formula & space group & case & method & remark & result & experiment \\
\hline
LaTiSbO$_6$ & P312 & - & PBEsol+U & - & calculated E$_{gap}$ 2.96 eV & - \\
Zr$_2$N$_2$O & P2$_1$/m & -3% biaxial strain parallel to (001) & PBE0@PBE & - & calculated E$_g$ (direct) 3.438 eV & - \\
LiTaN2 & R-3m & - & TPSS & doubtful: it includes the strain energy of another functional's geometry & E$_{form}$ -0.86 eV atom⁻¹ & - \\
CdZn$_4$Se$_5$ & R3m & - & PBEsol & - & calculated E$_g$ (direct) 0.794 eV & Cd0.2Zn0.8Se (alloy, zincblende, F-43m): band gap = 2.37 eV (film, 300 K, spectroscopic ellipsometry) \\
Pd$_3$P & I-4 & - & PET-OMat-S (machine-learned potential) & without LO-TO splitting & highest-frequency Γ mode without LO–TO splitting 327 cm⁻¹ & - \\
WMoO6 & P4/mmm & at 10 GPa & LDA & doubtful & electronic density of states near the Fermi level (within about 0.2 eV) 0.081 states/eV per atom & - \\
YLuO$_3$ & R3c & under uniaxial strain of +1.5% in the [11-20] direction & PBE0 & - & calculated E$_{gap}$ 6.66 eV & - \\
Zn$_6$SSe$_3$Te$_2$ & P3m1 & at a pressure of 4.5 GPa & PBE & - & hole effective mass m$_h$* harmonically averaged over directions 0.245 m_0 & - \\
Pt3Fe & P4/mmm & - & PW91 & - & electronic density of states near the Fermi level (within about 0.4 eV) 0.918 states/eV per atom; highest spin moment of any atom 3.337 μ_B & Pt3Fe (Cu3Au type, Pm-3m): ordered moment = 3.3 μB (for Fe, 0 K, saturation moment) \\
Ru$_3$Ir & Imm2 & -0.8% biaxial strain parallel to (100) & PBEsol & - & electronic density of states near the Fermi level (within about 0.2 eV) 0.768 states/eV per atom; average v$_F$ 6.185 10⁵ m/s; ΔE vs. the undeformed cell 4.218 meV/atom; average in-plane stress (tensile positive) -6.253 GPa & - \\
NbWS$_3$Se & P3m1 & - & PBE+D3(BJ) & - & unit-cell edge length a 3.258 Å; c lattice constant 12.12 Å; ρ$_{calc}$ 6.736 g cm⁻³; average nearest-neighbor distance 2.457 Å & - \\
ScGa$_2$BP$_4$ & Pm & - & PBE & doubtful & effective mass of electrons 0.48 m_0 & - \\
KGaGeO$_4$ & P6$_3$ & - & LDA & - & calculated E$_{gap}$ 3.11 eV & - \\
Al$_2$Cu & I4/mmm & +2% strain along the [100] axis, no transverse cell relaxation & PBEsol & doubtful & ΔE vs. the undeformed cell 2.809 meV/atom & - \\
Pb$_2$ZrTiO$_6$ (PZT 50/50) & P4mm & - & PBEsol & - & cell volume per atom 13.4 A^3/atom & - \\
α-GeTe & R3m & - & PW91 & - & C13 18.66 GPa; C33 37.07 GPa; C44 25.18 GPa; ν$_{VRH}$ 0.212; longitudinal acoustic velocity (polycrystalline average) 3.321 km s⁻¹; transverse acoustic velocity v$_T$ in polycrystalline form 2.008 km s⁻¹ & Poisson's ratio = 0.27 (resonant ultrasound spectroscopy at room temperature), longitudinal speed of sound = 3.3 km/s (polycrystal, resonant ultrasound spectroscopy), transverse speed of sound = 1.8 km/s (polycrystal, resonant ultrasound spectroscopy) \\
CdZnO$_2$ & Pmc2$_1$ & +2.25% biaxial strain parallel to (010) & PBE+D3(BJ) & - & calculated E$_g$ (direct) 0.153 eV & - \\
Re$_4$S$_2$SeTe$_5$ & P3m1 & - & rev-vdW-DF2 & - & E$_{form}$ 0.06 eV atom⁻¹ & - \\
GeSi$_2$N$_4$ & P2$_1$/m & under +4.5% shear between [010] and [100] & PBE & - & hole effective mass m$_h$* harmonically averaged over directions 1.150 m_0; ΔE vs. the undeformed cell 5.816 meV/atom; shear stress 3.663 GPa & - \\
Pb$_2$SeTe & P4/mmm & - & r2SCAN & without LO-TO splitting & highest-frequency Γ mode without LO–TO splitting 78 cm⁻¹ & - \\
Ca2ZnN2 & I4/mmm & - & PBE+D3(BJ) & - & E$_{form}$ -0.78 eV atom⁻¹ & formation enthalpy = -379 kJ/mol, or -0.785 eV/atom (298 K, calorimetry) \\
PtCoNiSi6 & P3m1 & at 4.5 GPa & r2SCAN & - & cell volume per atom 13.4 A^3/atom & - \\
HfPtSe4 & P2/m & - & PBE+D3(BJ) & - & G$_{Hill}$ 22.69 GPa; VRH Young's modulus 57.01 GPa & - \\
SnPbTe$_2$ & P4/nmm & - & LDA & without LO-TO splitting & highest-frequency Γ mode without LO–TO splitting 104 cm⁻¹ & Pb0.5Sn0.5Te (alloy, cubic rocksalt, Fm-3m): highest zone-centre phonon = 29.04 cm⁻¹ (5 K, inelastic neutron scattering) \\